crystal  symmetry  case  experiment  functional  remark  result
AgAlS2  P3m1  +3% biaxial strain in the (0001) plane, other dimensions held  unstrained AgAlS2 (I-42d): band gap 3.13 eV (single crystal, room-temperature gap)  DFT-HSE06  -  calculated smallest direct gap 2.875 eV
Li4SO3H4  Pm, No. 6  -  -  RPA@r²SCAN  doubtful: the cell and its end members may not have kept one structure  energy of mixing from LiOH and LiSH in the Ama2 structure 39.14 meV/atom
HfFeS2  P-31m, No. 162  -  -  DFT-PBEsol  not the ground state  density of states within about 0.4 eV of the Fermi level 0.707 states/eV per atom; spin polarisation near the Fermi level -38.37 %; highest zone-centre vibration of the computed cell 400.1 cm⁻¹; largest spin moment on one atom 2.691 μB
YCuAu2  I4/mmm, No. 139  same cell size and shape as YPtAu2  -  DFT-r2SCAN  -  mean distance to the nearest neighbour 2.903 Å; mean distance from the Cu site to its 12 nearest neighbours 2.986 Å
Na2HfSO6  R-3, No. 148  -  -  MACE-MPA-0 (machine-learned potential)  without LO-TO splitting  highest zone-center phonon 792 cm-1
NaAlH4  Cmcm, No. 63  -  NaAlH4 (I41/a): highest zone-centre phonon 1762 cm⁻¹ (Raman)  r²SCAN+D3(BJ)  without LO-TO splitting  highest zone-center phonon 1891 cm-1
ordered Cs0.5K0.5F  R-3m, No. 166  -  -  DFT-r2SCAN  without LO-TO splitting  highest zone-center phonon 247 cm-1
ordered CdS0.2Se0.8  R3m, No. 160  -  -  PET-OMat-S (machine-learned potential)  -  formation energy -0.62 eV/atom